Calculated properties

DFT-r2SCAN gives orthorhombic palladium vanadium sulfide (Pd3V2S8) in Pbam, #55 an average volume per atom of 19.3 Å³ per atom.

DFT-r2SCAN gives RbAuO2 in Cmcm a formation enthalpy of -0.89 eV atom⁻¹.

r²SCAN+rVV10 gives tetragonal In4RbBrCl4 in P4, #75 a magnetic moment of 0.00 μB per atom.

DFT-r2SCAN gives tetragonal thorium copper tin antimonide (ThCuSnSb) in P4/nmm, #129 a formation enthalpy of -0.58 eV atom⁻¹.

r²SCAN+rVV10 predicts that NaSc3Bi2Te2 in R-3m has a formation enthalpy of -1.13 eV atom⁻¹.

r²SCAN+rVV10 predicts that γ-barium metaphosphate has an average volume per atom of 13.8 Å³ per atom. Experiment gives it a volume of 13.94 Å³/atom (diffraction).

r²SCAN+rVV10 predicts that orthorhombic LaI2Br in Cmcm, #63 has a formation enthalpy of -1.94 eV atom⁻¹.

DFT-r2SCAN gives rhombohedral lithium iridium oxide (LiIr2O6) in R3, #146 a formation enthalpy of -0.96 eV atom⁻¹.

r²SCAN+rVV10 predicts that tetragonal ZnCaAsF in P4/nmm, #129 (temperature: 300) has a four-phonon scattering rate of heat-carrying phonons normalized to their total rate at 300 K (Boltzmann equation, r2SCAN functional) of 9 % and a κ-weighted median phonon MFP (r2SCAN, BTE, 300 K) of 14.5 nm.

DFT-HSE06 predicts that RbSbB2O6 in Pmn21 has a calculated direct band gap of 5.27 eV.

DFT-PBEsol predicts that cubic intermetallic MgZrIr2 in Fm-3m, #225 has an electrical resistivity due to phonon scattering at 300 K along the least resistive direction of 7.43 μΩ cm, a ratio of the largest to the smallest principal resistivity of 1.00, a resistivity due to phonon scattering at 77 K, calculated with Ziman's formula of 1.29 μΩ cm, a relative temperature coefficient of the electron-phonon resistivity, d(ln ρ)/dT, at 300 K of 0.358 % per K, a Drude relaxation time at 300 K of 121.7 fs and a Drude plasma frequency ωp from PBEsol of 2.33 eV.

r²SCAN+rVV10 gives NbO2(CNO) in C2 an average volume per atom of 14.8 Å³ per atom.

r²SCAN+rVV10 predicts that Y3Ge3Br2 in C2/m has a calculated electronic band gap of 0.00 eV.

r²SCAN+rVV10 gives monoclinic AgK2As3Se6 in P2_1/c, #14 (remark: without LO-TO splitting) a highest-frequency Γ mode without LO–TO splitting of 281 1/cm.

DFT-r2SCAN predicts that WO2F2 in Fmm2 has a magnetic moment of 0.00 μB per atom.

DFT-r2SCAN predicts that triclinic Al3BS6 in P1, #1 has a mass density of 2.44 g cm⁻³ and an atomisation energy per atom of 4.48 eV atom⁻¹.